PbSrTi2O6 in P4/mmm, at 10 GPa
functional: revPBE
remark: doubtful
mean electron effective mass: 0.61 electron masses

tetragonal HfZr2CrN4 in No. 99
functional: MACE-MPA-0 (machine-learned potential)
remark: not the ground state
lowest optical phonon at the zone centre (negative if imaginary): 91.76 cm⁻¹

tetragonal AgMn2BiO4 in No. 129
functional: PBE+U
formation energy: -1.41 eV per atom

monoclinic Ti3CoSi4 in No. 6
functional: DFT-PBEsol
density: 4.777 g/cm³
mean distance to the nearest neighbour: 2.433 Å
lattice constant a: 4.888 Å
lattice constant b: 3.665 Å
lattice constant c: 6.118 Å
β of the conventional cell: 92.80 °

beta-NaS in P63/mmc, -1% uniaxial strain along [0001]
functional: PBE+D4
energy relative to the unstrained cell: 0.343 meV/atom
uniaxial stress, positive in tension: -0.490 GPa

rhombohedral ordered InP0.5As0.5 in No. 160, -2.4% (0001) biaxial strain
functional: DFT-PBE
strain normal to the (0001) plane: 1.380 %

Hf3TiO8 in Immm, +2.25% biaxial strain in the (001) plane, other dimensions held
functional: DFT-PBEsol
remark: doubtful
energy relative to the unstrained cell: 21.68 meV/atom

AgTlSe2 in I41/amd
functional: DFT-PBEsol
formation energy: -0.13 eV per atom

Sn2GeSi3N8 in Pm
functional: HSE06@PBE
theoretical band gap: 3.30 eV

hexagonal NbSSe in No. 186
functional: DFT (LDA)
volume: 19.6 Å³ per atom

cubic LaFe4P12 in No. 204, +1% (001) biaxial strain
functional: DFT-PBE
remark: doubtful
density of states within about 0.4 eV of the Fermi level: 0.297 states/eV per atom

AgNiPBr in R3m
functional: DFT-PBEsol
lattice constant a: 3.319 Å
lattice constant c: 22.32 Å
density: 6.490 g/cm³
mean distance to the nearest neighbour: 2.359 Å

hcp Os, at 4 gigapascals
functional: CHGNet 0.3.0 (machine-learned potential)
volume: 14.2 Å³ per atom
expt.: Os (P63/mmc) at ambient pressure: volume 13.98 Å³/atom (diffraction)

orthorhombic Zn3PSb in No. 25, +1.2% (001) biaxial strain
functional: DFT-PBEsol
longest distance from Sb to its first shell of neighbours: 2.722 Å
strain normal to the (001) plane: -1.147 %

B1 PbTe, uniaxially strained by +1% along [001]
functional: optB88-vdW
volume: 37.2 Å³ per atom
expt.: unstrained PbTe (Fm-3m): volume 33.90 Å³/atom (diffraction)

cubic TiAs in No. 225
functional: DFT-PBEsol
formation energy: -0.88 eV per atom
expt.: TiAs (P63/mmc): formation enthalpy -35.8 kcal/mol (298 K)

Sn2PtS3Se3, freestanding sheet
functional: DFT-r2SCAN
remark: doubtful
electron affinity: 4.68 eV

tetragonal In2GaSb3 in No. 119
functional: PET-OMat-S (machine-learned potential)
lowest optical phonon at the zone centre (negative if imaginary): 35.99 cm⁻¹

Nb3Mn2CoSi3 in Amm2
functional: DFT-PBE
net magnetic moment: 0.25 μB per atom

Co2NiSi6 in Immm
functional: DFT-r2SCAN
theoretical band gap: 0.00 eV

hexagonal AgSn in No. 187
functional: DFT-PBEsol
density: 8.791 g/cm³
mean distance to the nearest neighbour: 2.957 Å
lattice constant a: 3.309 Å
lattice constant c: 4.515 Å
mean distance from the Sn site to its 12 nearest neighbours: 3.133 Å

trigonal HgMnSSe in No. 156
functional: DFT-PBE
remark: not the ground state
volume: 26.4 Å³ per atom

BaSrGe2O6 in P4/mmm
functional: PBE+D3(BJ)
remark: doubtful
density of states within about 0.2 eV of the Fermi level: 0.055 states/eV per atom

tetragonal ordered Sr0.5Ca0.5SnO3 in No. 123
functional: LAK
remark: doubtful: it includes the strain energy of another functional's geometry
formation energy: -2.47 eV per atom

quartz (SiO2) in No. 154, -1.2% (0001) biaxial strain
functional: DFT-PBEsol
energy relative to the unstrained cell: 1.362 meV/atom
mean in-plane stress, positive in tension: -0.990 GPa

orthorhombic RbNb2O5 in No. 65, -2.25% (001) biaxial strain, out-of-plane dimension fixed
functional: DFT-r2SCAN
density of states within about 0.2 eV of the Fermi level: 0.187 states/eV per atom
energy relative to the unstrained cell: 20.64 meV/atom
mean in-plane stress, positive in tension: -11.84 GPa

orthorhombic InS, Pnnm before geometry optimization
functional: HSE06@PBE
theoretical smallest direct gap: 2.262 eV
expt.: smallest direct gap 2.58 eV (orthorhombic, single crystal, 10 K, optical absorption)

ZrTa3Si4 in Pm, at 2 GPa
functional: DFT-PBE
density of states within about 0.2 eV of the Fermi level: 0.503 states/eV per atom

SnZnO2 in P3m1
functional: DFT-PBE
mean electron effective mass: 0.64 electron masses

Y2Sc5GaN8 in C222
functional: DFT-r2SCAN
formation energy: -1.81 eV per atom

orthorhombic Cd2SbVO6 in No. 36
functional: PBE+U
largest spin moment on one atom: 1.840 μB

HfO2 in P42/nmc, +1.5% uniaxial strain along [001]
functional: DFT-PBEsol
energy relative to the unstrained cell: 2.128 meV/atom
uniaxial stress, positive in tension: 4.514 GPa